Computed values

## Zn₅Ga (No. 187), uniaxially strained by -4.5% along [11̄00]
DFT (PBEsol) results
a: 2.593 angstrom
lattice parameter c: 14.68 angstrom
ρ: 7.512 g/cc
nearest-neighbor distance averaged over all atoms: 2.593 angstrom
minimum distance from Zn to its nearest neighbors: 2.593 angstrom
d_max from Zn to its first coordination shell: 3.102 angstrom

## CsRbFCl (No. 99), uniaxially strained by +1.5% along [110]
DFT (PBE) results
a: 4.496 angstrom
lattice parameter c: 7.107 angstrom
ρ: 3.154 g/cc
nearest-neighbor distance averaged over all atoms: 2.943 angstrom
minimum distance from Rb to its nearest neighbors: 2.698 angstrom
d_max from Rb to its first coordination shell: 2.698 angstrom

## Ge₄SSe₃ (No. 6), uniaxially strained by +3.6% along [100]
rVV10 results
a: 4.670 angstrom
lattice parameter b: 3.837 angstrom
lattice parameter c: 11.05 angstrom
ρ: 4.694 g/cc
nearest-neighbor distance averaged over all atoms: 2.562 angstrom
minimum distance from Se to its nearest neighbors: 2.606 angstrom

## In3GaN4 (P3m1), +1.6% uniaxial strain along [0001]
DFT (PBE) results
a: 3.479 angstrom
lattice parameter c: 11.55 angstrom
ρ: 6.447 g/cc
nearest-neighbor distance averaged over all atoms: 2.104 angstrom
minimum distance from N to its nearest neighbors: 1.964 angstrom
d_max from N to its first coordination shell: 2.220 angstrom

## Rb₃MnF₆ (No. 139)
DFT (PBEsol) results
a: 6.186 angstrom
lattice parameter c: 9.819 angstrom
ρ: 3.760 g/cc
nearest-neighbor distance averaged over all atoms: 2.187 angstrom

## MgAl₃B₈ (No. 47)
DFT (PBEsol) results
a: 3.266 angstrom
lattice parameter b: 5.239 angstrom
lattice parameter c: 6.026 angstrom
ρ: 3.088 g/cc
nearest-neighbor distance averaged over all atoms: 1.945 angstrom
minimum distance from B to its nearest neighbors: 1.726 angstrom

## WTiO4 (Cmmm), +2% biaxial strain in the (010) plane
DFT (PBE) results
a: 6.811 angstrom
lattice parameter b: 6.858 angstrom
lattice parameter c: 2.926 angstrom
ρ: 7.186 g/cc
nearest-neighbor distance averaged over all atoms: 2.010 angstrom
minimum distance from O to its nearest neighbors: 2.002 angstrom

## BaPbSn₂O₆ (No. 25), +1% biaxial strain parallel to (100)
DFT (PBE) results
a: 4.150 angstrom
lattice parameter b: 8.412 angstrom
lattice parameter c: 4.217 angstrom
ρ: 7.647 g/cc
nearest-neighbor distance averaged over all atoms: 2.214 angstrom
minimum distance from Ba to its nearest neighbors: 2.918 angstrom

## NaHZnP₂O₇ (No. 2), uniaxially strained by +1.5% along [100]
DFT (PBE) results
a: 6.688 angstrom
lattice parameter b: 6.579 angstrom
lattice parameter c: 6.847 angstrom
ρ: 3.188 g/cc
nearest-neighbor distance averaged over all atoms: 1.568 angstrom
minimum distance from Na to its nearest neighbors: 2.401 angstrom

## B₂NP (No. 156)
DFT (PBEsol) results
a: 2.875 angstrom
lattice parameter c: 4.853 angstrom
ρ: 3.183 g/cc
nearest-neighbor distance averaged over all atoms: 1.689 angstrom

## SnGeBi₄Te₈ (No. 12)
rVV10 results
a: 28.15 angstrom
lattice parameter b: 4.472 angstrom
lattice parameter c: 7.761 angstrom
ρ: 6.993 g/cc
nearest-neighbor distance averaged over all atoms: 3.110 angstrom
conventional unit cell angle β: 95.38 degrees

## RuNi (R-3m), -0.75% biaxial strain in the (0001) plane
DFT (PBE) results
a: 2.600 angstrom
lattice parameter c: 12.68 angstrom
ρ: 10.73 g/cc
nearest-neighbor distance averaged over all atoms: 2.592 angstrom
minimum distance from Ru to its nearest neighbors: 2.592 angstrom
d_max from Ru to its first coordination shell: 2.600 angstrom

## TaSe₂ (No. 194)
PBE+D3(BJ) results
a: 3.423 angstrom
lattice parameter c: 12.69 angstrom
ρ: 8.736 g/cc
nearest-neighbor distance averaged over all atoms: 2.595 angstrom
minimum distance from Se to its nearest neighbors: 2.595 angstrom
d_max from Se to its first coordination shell: 2.595 angstrom
lab value: a = 3.437, c = 12.8 Å (powder XRD), density = 8.66 g/cm³ (2H)

## Sn₂Ge₂SSeTe₂ (No. 6)
rev-vdW-DF2 results
a: 4.623 angstrom
lattice parameter b: 4.126 angstrom
lattice parameter c: 11.44 angstrom
ρ: 5.701 g/cc
nearest-neighbor distance averaged over all atoms: 2.714 angstrom
conventional unit cell angle β: 90.25 degrees

## Fe₃Co₄Pt (No. 65)
DFT (PBEsol) results
a: 6.078 angstrom
lattice parameter b: 7.855 angstrom
lattice parameter c: 3.888 angstrom
ρ: 10.71 g/cc
nearest-neighbor distance averaged over all atoms: 2.431 angstrom
minimum distance from Pt to its nearest neighbors: 2.483 angstrom

## AuNaTe₄ (No. 13), 2 GPa
DFT (r2SCAN) results
a: 9.230 angstrom
lattice parameter b: 4.528 angstrom
lattice parameter c: 10.11 angstrom
ρ: 6.633 g/cc
nearest-neighbor distance averaged over all atoms: 2.732 angstrom
minimum distance from Te to its nearest neighbors: 2.658 angstrom

## wurtzite GaSb (No. 186)
DFT (PBEsol) results
a: 4.307 angstrom
lattice parameter c: 7.099 angstrom
ρ: 5.576 g/cc
nearest-neighbor distance averaged over all atoms: 2.643 angstrom
minimum distance from Sb to its nearest neighbors: 2.643 angstrom
d_max from Sb to its first coordination shell: 2.655 angstrom
lab value: GaSb (zincblende, F-43m): density = 5.63 g/cm³ (300 K)

## Hg₄Zn₄S₇Se (No. 156), uniaxially strained by -4.5% along [0001]
DFT (PBE) results
a: 4.110 angstrom
lattice parameter c: 25.65 angstrom
ρ: 6.053 g/cc
nearest-neighbor distance averaged over all atoms: 2.434 angstrom
minimum distance from Zn to its nearest neighbors: 2.324 angstrom
d_max from Zn to its first coordination shell: 2.482 angstrom

## ZnSiN2 (R3m), at 5 GPa
DFT (r2SCAN) results
a: 3.027 angstrom
lattice parameter c: 15.41 angstrom
ρ: 4.947 g/cc
nearest-neighbor distance averaged over all atoms: 1.763 angstrom
shortest interatomic distance involving Zn: 1.921 angstrom

## SnGeSi₁₂ (No. 160), +0.75% biaxial strain parallel to (0001)
DFT (PBEsol) results
a: 3.931 angstrom
lattice parameter c: 66.95 angstrom
ρ: 2.938 g/cc
nearest-neighbor distance averaged over all atoms: 2.371 angstrom
minimum distance from Sn to its nearest neighbors: 2.507 angstrom
d_max from Sn to its first coordination shell: 2.586 angstrom

## ilmenite-type MgGeO₃ (No. 148), uniaxially strained by -0.75% along [112̄0]
DFT (LDA) results
a: 4.920 angstrom
lattice parameter c: 13.62 angstrom
ρ: 5.082 g/cc
nearest-neighbor distance averaged over all atoms: 1.883 angstrom
minimum distance from Ge to its nearest neighbors: 1.851 angstrom
d_max from Ge to its first coordination shell: 1.948 angstrom
lab value: unstrained MgGeO3 (ilmenite, R-3): a = 4.936, c = 13.76 Å, density = 4.97 g/cm³

## Zn₂PCl (No. 156), +2% biaxial strain parallel to (0001)
PBE+D3(BJ) results
a: 4.039 angstrom
lattice parameter c: 6.466 angstrom
ρ: 3.585 g/cc
nearest-neighbor distance averaged over all atoms: 2.359 angstrom
minimum distance from Zn to its nearest neighbors: 2.258 angstrom
d_max from Zn to its first coordination shell: 2.581 angstrom

## RhCo₃ (No. 65), +1.6% biaxial strain parallel to (010)
DFT (PBE) results
a: 5.222 angstrom
lattice parameter b: 7.026 angstrom
lattice parameter c: 2.627 angstrom
ρ: 9.639 g/cc
nearest-neighbor distance averaged over all atoms: 2.552 angstrom
minimum distance from Co to its nearest neighbors: 2.552 angstrom

## LiAuTaCl₆ (No. 146)
rev-vdW-DF2 results
a: 6.422 angstrom
lattice parameter c: 17.42 angstrom
ρ: 4.784 g/cc
nearest-neighbor distance averaged over all atoms: 2.428 angstrom
minimum distance from Cl to its nearest neighbors: 2.379 angstrom
d_max from Cl to its first coordination shell: 2.635 angstrom